Q: What does AM05 give for orthorhombic Mo4TaW3 (Pmmm) (biaxially strained by -0.75% in the (100) plane)?
A: The density of states within about 0.2 eV of the Fermi level is 0.516 states/eV per atom.

Q: What does HSEsol give for 3R-niobium disulphide (R3m) (biaxially strained by +0.5% in the (0001) plane)?
A: The density of states within about 0.2 eV of the Fermi level is 0.753 states/eV per atom and the mean Fermi velocity is 2.732 10⁵ m/s.

Task: estimate the r2SCAN result for LuAl2Si2 (P-3m1) (-0.8% biaxial strain in the (0001) plane).
Answer: density of states within about 0.2 eV of the Fermi level 0.289 states/eV per atom, energy relative to the unstrained cell 1.240 meV/atom and mean in-plane stress, positive in tension -1.379 GPa

Task: estimate the MS2 result for RbAuS (P-6m2).
Answer: density of states within about 0.2 eV of the Fermi level 0.063 states/eV per atom

Task: estimate the r2SCAN result for tetragonal LaPRu2Si (I4mm).
Answer: density of states within about 0.2 eV of the Fermi level 0.415 states/eV per atom, Drude plasma energy (mean over directions) 4.022 eV, Drude plasma energy (in the basal plane) 3.260 eV, Drude plasma energy (along c) 5.223 eV, resistivity times mean free path, ρλ (mean over directions) 16.24 10⁻¹⁶ Ω m² and resistivity times mean free path, ρλ (in the basal plane) 23.34 10⁻¹⁶ Ω m²

Q: What does r2SCAN give for ScTaAg8 (P4/m)?
A: The density of states within about 0.2 eV of the Fermi level is 0.319 states/eV per atom.

Task: estimate the HSE06 result for trigonal SiZn2 (P-3m1) (lattice parameters set to Zn2Ga values) (remark: doubtful: the k-mesh, or the interpolation on it, may be too coarse).
Answer: density of states within about 0.2 eV of the Fermi level 0.299 states/eV per atom and mean Fermi velocity 11.71 10⁵ m/s

Q: What does r2SCAN+SOC give for rhombohedral CGe4 (R3m) ((0001) plane strained biaxially by +3%, remaining dimensions unchanged)?
A: The density of states within about 0.2 eV of the Fermi level is 0.091 states/eV per atom, the energy relative to the unstrained cell is 20.60 meV/atom and the mean in-plane stress, positive in tension is 5.580 GPa.

Q: What does SCAN give for orthorhombic HfNb2 (Cmmm)?
A: The density of states within about 0.2 eV of the Fermi level is 1.298 states/eV per atom.

Q: What does r2SCAN+rVV10 give for rhombohedral silver indium diselenide (R-3m) (under uniaxial strain of -1.5% in the [1-100] direction)?
A: The density of states within about 0.2 eV of the Fermi level is 0.228 states/eV per atom, the mean Fermi velocity is 3.603 10⁵ m/s, the energy relative to the unstrained cell is 1.267 meV/atom and the uniaxial stress, positive in tension is -1.224 GPa.

Task: estimate the MS-PBEl result for rhombohedral GeNTi2 (R-3m).
Answer: density of states within about 0.2 eV of the Fermi level 0.602 states/eV per atom and mean Fermi velocity 4.272 10⁵ m/s

Q: What does r2SCAN give for rhombohedral CrMn3Mo2 (R-3m) (biaxially strained by -0.5% in the (0001) plane)?
A: The density of states within about 0.2 eV of the Fermi level is 1.372 states/eV per atom, the energy relative to the unstrained cell is 0.769 meV/atom and the mean in-plane stress, positive in tension is -2.301 GPa.

Q: What does PBEsol give for orthorhombic AlGa2Mo3Sb3 (Fmm2)?
A: The density of states within about 0.2 eV of the Fermi level is 0.163 states/eV per atom.

Q: What does HISS give for orthorhombic CuGa2Ni2RuTa2 (C222)?
A: The density of states within about 0.2 eV of the Fermi level is 0.239 states/eV per atom.

Task: estimate the PBEsol result for hexagonal BaIS6Tl (P-6m2) (remark: doubtful).
Answer: density of states within about 0.2 eV of the Fermi level 0.276 states/eV per atom

When unstrained TaC (Fm-3m) is measured, the plasma energy is 7.9 eV (fit to optical phase data).
Q: What does r2SCAN give for orthorhombic tantalum monocarbide (Cmcm) (lattice parameters set to TaB values)?
A: The density of states within about 0.2 eV of the Fermi level is 0.479 states/eV per atom, the mean Fermi velocity is 6.536 10⁵ m/s, the Drude plasma energy (mean over directions) is 7.393 eV and the resistivity times mean free path, ρλ (mean over directions) is 6.738 10⁻¹⁶ Ω m².